[PBEsol] Hf3WSi8 [Amm2]: heat of formation = -0.48 eV atom⁻¹
[PBE] Sr2ZnMoO6 [Fm-3m], at 4.5 GPa (remark: doubtful): hole conductivity effective mass (directional harmonic mean) = 0.704 m_e
[PET-MAD-S 1.6 (machine-learned potential)] ordered In0.5Ga0.5P [P3m1], P3m1 configuration, 12% heteroatomic pairs: relative energy vs. the P3m1 ordering with 25% heteroatomic pairs = -0.319 meV atom⁻¹
[PBE] stannite Cu2CdSnSe4, -2.4% biaxial (001) strain at constant perpendicular cell length: calculated bandgap energy = 0.00 eV; vs observed: unstrained Cu2CdSnSe4 (I-42m): band gap 0.89 eV